Ti2HgCl4 [C2/m], under 2 GPa | SCAN+rVV10 | theoretical minimum direct band gap: 0.385 eV
BaSb2B2O7 [R32] | DD-PBE0 | theoretical minimum direct band gap: 4.875 eV
lanthanum aluminium oxide [Imma], using the YAlO3 cell parameters | HSE06 | theoretical minimum direct band gap: 5.232 eV [lab value: unstrained LaAlO3 (perovskite, R-3c): band gap = 5.6 eV]
RbNaCaH4 [I4mm] | HISS+SOC | theoretical minimum direct band gap: 4.716 eV
InGa3As4 [P-4m2] | PBEsol+D3(BJ) | theoretical minimum direct band gap: 0.281 eV [lab value: In0.25Ga0.75As (alloy, F-43m): band gap = 1.18 eV (film, strained on GaAs, optical measurement)]
AgCd2InSe2S2 [Fmm2], on the lattice of NaCd2InSe2S2 | HSE12 | theoretical minimum direct band gap: 1.660 eV
In2GaP2As [I-4m2], (001)-plane biaxial strain: +3%, cell clamped out of plane | HSE06 | theoretical minimum direct band gap: 0.883 eV
MgHgZnCdTe4 [Cm] | HSE06 | theoretical minimum direct band gap: 1.367 eV
CdHgSTe [Pmm2] | HSE06 | theoretical minimum direct band gap: 0.478 eV
CdMgAsO4F [C2/c] | PBEsol+D3(BJ) | theoretical minimum direct band gap: 2.562 eV
TiZrSnS6 [Cm], -0.8% biaxial strain in the (001) plane | TASK | theoretical minimum direct band gap: 1.206 eV
MgScIrPb [F-43m] | r2SCAN | theoretical minimum direct band gap: 0.417 eV
In5GaP5As [P3m1], +2% biaxial strain in the (11-20) plane | HSE06 | theoretical minimum direct band gap: 0.651 eV
Rb2SrMgBi2 [P-4m2], on the lattice of Cs2SrMgBi2 | HSE06 | theoretical minimum direct band gap: 0.831 eV
Ti2ZrNi4Sb4 [I-42m], strained +1.5% in shear between [100] and [001] | DD-r²SCANH+SOC | theoretical minimum direct band gap: 1.325 eV
zinc blende aluminum monophosphide, strained +1.5% in shear between [110] and [001] | WC | theoretical minimum direct band gap: 3.021 eV [lab value: unstrained AlP (cubic, F-43m): smallest direct gap = 3.6 eV (4.2 K, at Γ point)]
CsNaTe [P-6m2] | HSE06 | theoretical minimum direct band gap: 2.445 eV | harmonic average of the effective mass of holes over crystal directions: 0.776 m0 | VRH shear modulus G: 7.52 GPa | Young's modulus (Voigt–Reuss–Hill average): 19.13 GPa | elastic modulus C11: 32.22 GPa | elastic modulus C12: 14.93 GPa
CuAl2AsTe2 [I-4m2] | evGW0@r²SCAN | theoretical minimum direct band gap: 1.545 eV
BaP [P-62m] | PBEsol | theoretical minimum direct band gap: 0.513 eV
CuInSSe [I212121] | B3PW91 | theoretical minimum direct band gap: 1.300 eV [lab value: CuInSSe (alloy, I-42d): band gap = 1.2 eV]
Mg2Hg2S3Se [R3m], using the Mg2Cd2S3Se cell parameters | r2SCAN | theoretical minimum direct band gap: 0.658 eV
InPO4 [Cmmm], +1.8% shear strain between [010] and [100] | PBEsol+D3(BJ) | theoretical minimum direct band gap: 1.072 eV
Li2TaNbO6 [Imm2] | r2SCAN | theoretical minimum direct band gap: 3.138 eV
CdMg3ZnS2Te3 [Cm], ε_biax = -0.8% in the (001) plane | HSE06 | theoretical minimum direct band gap: 2.199 eV